Cs4PbCl6 (R-3c): calculated and measured properties

Lattice constant a: lab: 13.154 Å (trigonal phase I, single crystal, 300 K, hexagonal setting, single-crystal X-ray diffraction) | calculated: PBE 13.48 Å
Bulk modulus: lab: 13.2 GPa (trigonal phase I, single crystal, 300 K, high-pressure single-crystal X-ray diffraction) | calculated: r²SCAN+rVV10 16 GPa
Band gap: lab: 4.37 eV (optical gap, optical absorption); 4.32 eV (optical gap, polycrystal, optical absorption) | calculated: PW91 4.26 eV; HSE06 5.18 eV; HSE06@PBE 5.27 eV; r²SCAN+rVV10 4.55 eV; PBE+D3(BJ) 4.27 eV; PBEsol 4.27 eV; HSEsol 5.22 eV; PBE 4.28 eV
Lattice constant c: lab: 16.641 Å | calculated: PBE 16.82 Å